Computed values

ordered Cs0.75Rb0.25SnSb (space group Cm) by PBEsol -> volume 39.6 Å³ per atom
Ti3Ge (space group Pm-3n) by PBEsol -> volume 15.5 Å³ per atom
MoSi2-type Cr2Al by PBEsol -> volume 12.2 Å³ per atom
Fr2ZnCdAs2 (space group P-6m2), 1 + 1 superlattice by vdW-DF-cx -> volume 33.3 Å³ per atom
L10 NiFe (space group P4/mmm) by PET-OMat-S (machine-learned potential) -> volume 11.2 Å³ per atom [observed: volume 11.49 Å³/atom (diffraction)]
RhZn2Ga (space group P21/m) by PBEsol -> volume 13.9 Å³ per atom
ordered AlSb0.5As0.5 (space group P-421m), 2 + 2 superlattice by PBEsol -> volume 27.2 Å³ per atom
ordered Cr5Sn0.5Ge0.5 (space group Cmmm), 1 + 1 superlattice by PBEsol -> volume 12.0 Å³ per atom
LaAlTeSe (space group Pm), 3 + 3 superlattice by PET-OMAD-S (machine-learned potential) -> volume 26.5 Å³ per atom
HfGa2 (space group P6/mmm) by r²SCAN -> volume 17.1 Å³ per atom [observed: HfGa2 (I41/amd): volume 17.36 Å³/atom (diffraction)]
ordered In0.5Ga0.5P0.5As0.25Sb0.25 (space group C2), 1 + 1 superlattice by SevenNet-0 (machine-learned potential) -> volume 26.3 Å³ per atom
Sc2SnS (space group R-3m) by PBEsol -> volume 20.0 Å³ per atom
CoNi3Se2S2 (space group P-42m), 2 + 2 superlattice by rVV10 -> volume 17.9 Å³ per atom
AlGaN2 (space group R3m), 1 + 1 superlattice by PET-MAD-S 1.6 (machine-learned potential) -> volume 10.9 Å³ per atom
IrRhCo8 (space group P21/m), 2 + 2 superlattice by PBEsol -> volume 11.2 Å³ per atom
LaYIr2AlGa2 (space group Cm), 2 + 2 superlattice by PBEsol -> volume 19.3 Å³ per atom
La2AuZnSi2 (space group P-6m2) by PET-MAD-S 1.6 (machine-learned potential) -> volume 23.0 Å³ per atom
VRh (space group Cmmm) by r2SCAN+SOC -> volume 13.4 Å³ per atom [observed: VRh (P4/mmm): volume 13.58 Å³/atom (diffraction)]
Ag2AsPSe2 (space group P21/m), 1 + 1 superlattice by r²SCAN -> volume 24.0 Å³ per atom
In (indium) (space group I4/mmm) by PBEsol (remark: doubtful) -> volume 25.8 Å³ per atom [observed: volume 26.14 Å³/atom (diffraction)]
MnRhCoGa (space group F-43m) by SevenNet-l3i5 (machine-learned potential) -> volume 13.0 Å³ per atom
CrPt (space group P4/mmm) by PBEsol -> volume 13.2 Å³ per atom
RhPt2 (space group I4/mmm) by r²SCAN -> volume 14.8 Å³ per atom
ordered RbTe0.5Se0.5S2 (space group P1) by PBEsol -> volume 30.4 Å³ per atom
LiPdCu6 (space group P4/nmm), 2 + 2 superlattice by r²SCAN -> volume 12.0 Å³ per atom
MgNbFe2 (space group Fm-3m) by HSE03 (remark: doubtful) -> volume 16.1 Å³ per atom
Cu3In (space group I4/mmm) by vdW-DF-C09 (remark: doubtful: it relaxed to a cell whose proportions differ from the given one's by over 8%) -> volume 13.8 Å³ per atom
Ag2In2SeSTe2 (space group R3m), 1 + 1 superlattice by MACE-MPA-0 (machine-learned potential) -> volume 31.3 Å³ per atom
Yb2PdPtSb2 (space group Pmn21), 2 + 2 superlattice by r²SCAN -> volume 23.7 Å³ per atom
Pt3Rh3Mg4In2 (space group Pmma), 2 + 2 superlattice by HSE06 -> volume 15.7 Å³ per atom
Ca2Cu3Ga (space group R-3m) by PET-OMat-S (machine-learned potential) -> volume 18.3 Å³ per atom
VCo2Si3 (space group R3m) by r²SCAN -> volume 12.9 Å³ per atom